Simulation summary

AlC₄Hf₂Ta (#47) by r2SCAN meta-GGA => V/N 11.6 Å³ per atom
AlMgRhZr (#216) by HSE06 hybrid DFT => average electron effective mass 0.72 m₀
GaAlNSb (P3m1) by r2SCAN meta-GGA => mass density 5.336 g/cc, average distance from each atom to its closest neighbor 2.240 Å, lattice parameter along the a axis 3.125 Å, lattice constant c 17.11 Å, average distance from the Sb site to its 4 nearest neighbors 3.038 Å
AgInTaZn (#99), using the ZrAgZnIn cell parameters by HSE06 hybrid DFT (remark: without LO-TO splitting) => highest Γ-point phonon frequency 173 cm-1
Cs4ZnAs2 (R-3m) by DFT-LDA => orientationally averaged effective hole mass (harmonic average) 0.908 m₀, Voigt–Reuss–Hill shear modulus 6.43 GPa, Hill Young's modulus EH 17.11 GPa, elastic stiffness constant C11 26.63 GPa, elastic stiffness constant C12 12.90 GPa, elastic stiffness constant C13 9.24 GPa
BaPdAgIn (R3m) by HSE06 hybrid DFT => V/N 27.8 Å³ per atom
MgYPt2Al2 (P-3m1) by GGA-PBEsol (remark: without LO-TO splitting) => highest Γ-point phonon frequency 343 cm-1
AgCu₂Ti (#119) by GGA-PBEsol => elastic stiffness constant C13 136.5 GPa, elastic stiffness constant C33 173.5 GPa, elastic stiffness constant C44 83.58 GPa, directionally averaged bare plasma frequency 3.869 eV, ωp (basal plane) 4.304 eV, c-axis unscreened plasma energy 2.805 eV
3R-molybdenum(IV) selenide (#160), uniaxial strain ε = -2% along [11-20] by DFT-LDA => min. optical phonon freq. at Γ (imag. as negative) 168.7 cm-1
wurtzite InSb (P63mc), +1.5% shear strain between [0001] and [1-100] by r2SCAN meta-GGA => min. optical phonon freq. at Γ (imag. as negative) 31.38 cm-1
Ba₃O₉Sc₂W (#164) by vdW-DF3-opt1 => average electron effective mass 0.76 m₀
Li₄NiZn₃ (#123), using the Mg₄NiZn₃ cell parameters by GGA-PBEsol => mean density of states in a window of roughly ±0.2 eV centred on EF 0.449 states/eV per atom
CaRhSi₅ (#123), using the CaRhAl₅ cell parameters by HSE06 hybrid DFT => mean density of states in a window of roughly ±0.2 eV centred on EF 0.200 states/eV per atom
Pd3Al (I4/mmm) by GGA-PBEsol => heat of formation -0.62 eV atom⁻¹
GaLaPd₂ (#166) by r2SCAN meta-GGA => min. optical phonon freq. at Γ (imag. as negative) 83.87 cm-1
B₂GaInP₃Sb (#8), using the InGaB₂As₃Sb cell parameters by MACE-MPA-0 (machine-learned potential) => min. optical phonon freq. at Γ (imag. as negative) 56.36 cm-1
AlB₂N₃ (#115), at 3 gigapascals by GGA-PBEsol => calculated Eg 2.11 eV
AgCuSe₃Si (#4) by r2SCAN meta-GGA => V/N 22.6 Å³ per atom
Rh₃Ti (#221) by HSE03 (remark: without LO-TO splitting) => highest Γ-point phonon frequency 232 cm-1
H₆RuSr₂ (#225) by GGA-PBEsol => lattice parameter along the a axis 7.525 Å, mass density 4.402 g/cc, average distance from each atom to its closest neighbor 1.926 Å [experiment: a = 7.6 Å (fluorite-type metal lattice, X-ray powder diffraction), density = 4.25 g/cm³ (fluorite-type metal lattice)]
Ti4CSb2P (P-3m1) by GGA-PBEsol => V/N 15.9 Å³ per atom
Ga₂Te₅ (digallium pentatelluride) (#87), -2.4% biaxial strain parallel to (001) by r2SCAN meta-GGA => lattice parameter along the a axis 7.947 Å, lattice constant c 6.967 Å, mass density 5.868 g/cc, average distance from each atom to its closest neighbor 2.703 Å, shortest Ga–neighbor distance in the first coordination shell 2.650 Å, largest Ga–ligand distance in the first coordination shell 2.650 Å [experiment: unstrained Ga2Te5 (I4/m): a = 7.913, c = 6.848 Å (X-ray diffraction); unstrained Ga2Te5 (tetragonal, I4/m): density = 5.85 g/cm³]
ordered Ba₀.₅Sr₀.₅Mg (#123) by r2SCAN meta-GGA => mean density of states in a window of roughly ±0.4 eV centred on EF 0.893 states/eV per atom, Voigt–Reuss–Hill shear modulus 11.04 GPa, Hill Young's modulus EH 27.56 GPa, maximum zone-centre vibrational frequency of the computational cell 168.9 cm-1, ΔE_mix vs. Pmma BaMg and Pmma SrMg 9.626 meV atom⁻¹, ν (Hill average) 0.248
CuPtVW (#47) by HSE12s => mean density of states in a window of roughly ±0.2 eV centred on EF 0.639 states/eV per atom, Fermi-surface average of vF 4.828 10⁵ m/s
C₄CrTi₄ (#87) by PET-OMat-S (machine-learned potential) (remark: without LO-TO splitting) => highest Γ-point phonon frequency 739 cm-1
ordered CaSn₀.₅Ge₀.₅P₂ (#82) by r2SCAN meta-GGA => average electron effective mass 1.19 m₀
La₂O₆PbSn (#148) by BLYP => heat of formation -2.46 eV atom⁻¹
SiTa₅ (#166) by r²SCAN+D3(BJ)-ATM => V/N 17.5 Å³ per atom
AuLaO₃ (#40) by GGA-PBEsol => average high-frequency dielectric constant 5.735, orientationally averaged refractive index in the long-wavelength limit 2.395
hexagonal Na3Sb (P63/mmc), at 4 GPa by WC => V/N 25.2 Å³ per atom [experiment: Na3Sb (P63/mmc) at ambient pressure: volume = 29.48 Å³/atom (diffraction)]
Br₆K₂PTl (#148) by optPBE-vdW => calculated minimum direct band gap 1.459 eV
C₃Hf₄N (#221) by MS2 => heat of formation -1.27 eV atom⁻¹